Simulation summary

| Crystal | Space group | expt. | Functional | V/N [Å^3/atom] |
|---|---|---|---|---|
| Cd1 O4 Se1 | Pmn2_1, No. 31 | - | PBEsol | 13.6 |
| Ga1 Hg1 I1 Te1 | P3m1, No. 156 | - | r2SCAN+D3(BJ) | 33.3 |
| Cl6 Cu2 Sn1 | R3, No. 146 | - | rVV10 | 23.6 |
| Al1 La1 Se2 | Pmc2_1, No. 26 | - | HSE06 | 24.6 |
| Zr2Si | P-62m | Zr2Si (I4/mcm): volume 19.39 Å³/atom (diffraction) | r2SCAN+SOC | 19.8 |
| Hf1 Pd2 Si2 | I4/mmm, No. 139 | - | PBEsol | 15.4 |
| Bi2 Ca1 Cd1 P2 Sr4 | P4/mmm, No. 123 | - | SevenNet-l3i5 (machine-learned potential) | 34.9 |
| In2 Ir1 | I4/mcm, No. 140 | - | PBEsol | 19.6 |
| Al3 Cu1 Ge2 Mg3 | P-62m, No. 189 | - | r2SCAN+D3(BJ) | 16.9 |
| ordered Hf0.5Zr1.5Pd | P4mm, No. 99 | - | HSE06 | 19.9 |
| ordered Ti2CGe0.5Sn0.5 | P-6m2, No. 187 | - | PET-OMat-S (machine-learned potential) | 14.2 |
| Co2 Sc1 Ti1 | P4/mmm, No. 123 | - | PBEsol | 13.6 |